Calculated properties

compound & space group & case & method & remark & result & experiment \\
\hline
Sb$_{2}$O$_{4}$Se & C2/m, No. 12 & pressurized to 6 GPa & PET-OMat-S (machine-learned potential) & - & volume 20.6 Å3/atom & - \\
NiTiGeSi & Pm, No. 6 & - & DFT-PBE & doubtful: it includes the strain energy of another functional's geometry & formation energy per atom -0.37 eV atom⁻¹ & - \\
B2NAs & R3m & - & PET-OMat-S (machine-learned potential) & - & volume 9.9 Å3/atom & - \\
Ta$_{2}$AsP & Imm2, No. 44 & +4.5% [010] uniaxial strain & MACE-MPA-0 (machine-learned potential) & - & lowest zone-center optical phonon frequency (negative if imaginary) 102.1 cm-1 & - \\
tungstia & Pm$\bar{3}$m, No. 221 & under biaxial strain of -2% in the (110) plane & PET-OMAD-S (machine-learned potential) & - & lowest zone-center optical phonon frequency (negative if imaginary) -223.6 cm-1 & - \\
BaCd2PAs & P4mm & - & PET-OMat-S+D3(BJ) (machine-learned potential) & - & elastic constant C$_{11}$ 79.89 GPa; elastic constant C$_{12}$ 16.04 GPa; elastic constant C$_{13}$ 28.51 GPa; elastic constant C$_{33}$ 63.15 GPa; elastic constant C$_{44}$ -10.36 GPa & - \\
InAg$_{2}$Mg & Fm$\bar{3}$m, No. 225 & -3% [111] uniaxial strain & DFT-PBE & - & volume 19.0 Å3/atom & - \\
Hg$_{3}$Mg$_{3}$Se$_{5}$S & Cm, No. 8 & - & HSE06@PBE & - & calculated smallest valence-to-conduction band gap at the same k-point 1.123 eV & - \\
OsK$_{2}$Cl$_{5}$Br & I4mm, No. 107 & under biaxial strain of +1.5% in the (001) plane & DFT-PBE & - & lattice strain perpendicular to the (001) planes -1.649 % & - \\
Pb$_{2}$Cs$_{2}$Cl$_{3}$I$_{3}$ & Pmm2, No. 25 & pressurized to 0.5 GPa & PBE+rVV10L & - & calculated smallest valence-to-conduction band gap at the same k-point 1.825 eV & - \\
V$_{2}$TiWO$_{8}$ & Pm, No. 6 & - & WC & - & density of states within about 0.4 eV of the Fermi energy 0.391 states/eV per atom; spin polarization P close to the Fermi level 64.72 %; highest spin magnetic moment among all atomic sites 1.451 μ_B & - \\
AgTaP2 & R-3m & - & DFT-PBE & - & calculated VBM–CBM gap 0.00 eV & - \\
rock-salt AgCl & Fm-3m & -3% biaxial strain in the (110) plane & DFT-PBE & - & volume 21.7 Å3/atom & unstrained AgCl (Fm-3m): volume = 21.33 Å³/atom (diffraction) \\
Mo$_{2}$S$_{3}$Se & P3m1, No. 156 & - & GW (G0W0@LDA) & doubtful & calculated smallest valence-to-conduction band gap at the same k-point 1.705 eV & - \\
CuNa$_{2}$KO$_{2}$ & I4mm, No. 107 & - & MACE-MPA-0 (machine-learned potential) & - & elastic constant C$_{44}$ 0.94 GPa; ν (Hill average) 0.403 & - \\
AlCuNi & P3m1, No. 156 & - & DFT-PBEsol & - & theoretical density 6.875 g/cm³; nearest-neighbor distance averaged over all atoms 2.458 Å; a-axis length 2.643 Å; c 5.958 Å; average Ni-site bond length (12 nearest neighbors) 2.557 Å & - \\
MoSnS$_{2}$Se$_{2}$ & P3m1, No. 156 & - & PBE+D3(BJ) & - & volume 20.7 Å3/atom & - \\
Sr$_{2}$SCl$_{2}$ & Ibam, No. 72 & - & HSE06@PBE & - & calculated smallest valence-to-conduction band gap at the same k-point 4.172 eV & - \\
AlGa$_{5}$As$_{6}$ & P31m, No. 157 & - & DFT (LDA) & - & formation energy per atom -0.35 eV atom⁻¹ & - \\
B2 TlCa & - & - & DFT-r2SCAN & - & density of states within about 0.2 eV of the Fermi energy 0.448 states/eV per atom; avg. Fermi velocity v$_{F}$ 10.08 10⁵ m/s & - \\
NbW$_{3}$Se$_{2}$Te$_{6}$ & Pm, No. 6 & - & PBE+D3(BJ) & - & formation energy per atom -0.27 eV atom⁻¹ & - \\
ZrGe3O8 & C222 & -3% biaxial strain in the (100) plane, other dimensions held & PET-OMat-S (machine-learned potential) & - & E(ε) − E(0) 25.22 meV/atom; average in-plane stress (σ$_{xx}$ + σ$_{yy}$)/2 (tensile > 0) -12.10 GPa & - \\
AuNaC$_{2}$N$_{2}$ & R$\bar{3}$, No. 148 & - & MACE-MPA-0 (machine-learned potential) & - & formation energy per atom -0.12 eV atom⁻¹ & - \\
orthorhombic FeSe & Cmme & - & r²SCAN+rVV10 & - & magnetic moment per atom 0.00 μB/atom & - \\